DFT results

B2 MnZn (space group Pm-3m) by DFT-r2SCAN → incompressibility 94 GPa
PrBi (space group Fm-3m) by DFT-r2SCAN → incompressibility 54 GPa
B$_{2}$Se$_{7}$Tl$_{2}$ (space group C2/c) by DFT-r2SCAN → incompressibility 20 GPa
C$_{2}$Hf$_{8}$O (space group C2/m) by DFT-r2SCAN → incompressibility 154 GPa
Bi$_{2}$O$_{4}$Sr (space group C2/m) by r2SCAN+rVV10 → incompressibility 31 GPa
Tc2N (space group P63/mmc) by DFT-r2SCAN → incompressibility 366 GPa
alpha-Cu3V2O8 (space group P-1) by r2SCAN+U+rVV10 → incompressibility 89 GPa [expt.: bulk modulus 52 GPa (high-pressure synchrotron X-ray diffraction)]
C14 Nb$_{2}$Ni$_{3}$Si by DFT-r2SCAN → incompressibility 223 GPa